First-principles data

LDA gives BiP2 in P21/m an energy of formation of 0.19 eV per atom. TPSS predicts that cubic BaO3Ti in Pm-3m (remark: doubtful: it includes the strain energy of another functional's geometry) has an energy of formation of -3.16 eV per atom. Experimentally, BaO3Ti (P4mm) has a formation enthalpy of -1660 kJ/mol, or -3.441 eV/atom (298 K, Barin's thermochemical tables). MACE-MPA-0 (machine-learned potential) predicts that KO6Sn2Y in I-42m has an energy of formation of -2.19 eV per atom. PBEsol predicts that O8Si3Sn in P3m1 has an energy of formation of -2.41 eV per atom. r2SCAN predicts that AlMoTaW in F-43m (remark: doubtful: it includes the strain energy of another functional's geometry) has an energy of formation of 0.05 eV per atom. PBE gives BrClO6Rb2 in Cm an energy of formation of -0.77 eV per atom. PBEsol gives Al2CdO4 in R3m an energy of formation of -2.48 eV per atom. When Al2CdO4 (phase not stated) is measured, the formation enthalpy is -458.8 kcal/mol (298 K). PBE predicts that HT-clinoenstatite MgO3Si has an energy of formation of -2.74 eV per atom. In experiments on MgO3Si (α1), the formation enthalpy is -1548.9 kJ/mol (298 K).